First-principles data

AM05 gives AsCl6MgRb (space group P312, #149) (remark: doubtful: it includes the strain energy of another functional's geometry) a formation enthalpy of -1.35 eV/atom.

MACE-MPA-0 (machine-learned potential) gives YV2Al4 (space group I4/mmm) a volume of 17.0 A^3/atom.

rVV10 predicts that S4Se2Ti3 (space group C2/m, #12) has an electronic density of states near the Fermi level (within about 0.2 eV) of 0.212 states/eV per atom.

BEEF-vdW gives InV3 (space group Pm-3n, #223) (remark: without LO-TO splitting) a highest optical phonon frequency at Γ of 241 cm-1.

SCAN+rVV10 gives Na6OSe2 (space group P-3m1, #164) (remark: doubtful: the cell isn't fully relaxed) a formation enthalpy of -1.27 eV/atom.

DFT (r2SCAN) predicts that I4InLi2Na (space group P2/m, #10) has an avg. NN distance at the Li site (6 neighbors) of 3.078 Å.

hybrid DFT (HSE06) gives orthorhombic barium disilicide (-1.6% isotropic strain within the (010) plane) a computed E_gap of 1.31 eV. Experiment gives unstrained BaSi2 (orthorhombic BaSi2 type, Pnma) a band gap of 1.3 eV (300 K, indirect).

PET-OMAD-S (machine-learned potential) predicts that B1 yttrium mononitride (+1% isotropic strain within the (001) plane) (remark: without LO-TO splitting) has a highest optical phonon frequency at Γ of 258 cm-1.

vdW-DF-cx predicts that Ag3AuLa2 (space group Pmm2, #25) (P = 2 GPa) has an electronic density of states near the Fermi level (within about 0.2 eV) of 0.893 states/eV per atom.

DFT (PBEsol) gives silver aluminum diselenide (AgAlSe2) (space group P3m1, #156) (+1.5% strain along the [1-100] axis, no transverse cell relaxation) a computed E_gap of 0.85 eV. When unstrained AgAlSe2 (I-42d) is measured, the band gap is 2.55 eV.

DFT (r2SCAN) gives AgCd2Sc (space group Fm-3m, #225) (-0.8% isotropic strain within the (111) plane) a lowest q = 0 optical phonon frequency ν_opt (minus sign if imaginary) of 103.2 cm-1.

DFT (PBEsol) gives Au7Si (space group Fm-3m, #225) (remark: without LO-TO splitting) a highest optical phonon frequency at Γ of 161 cm-1.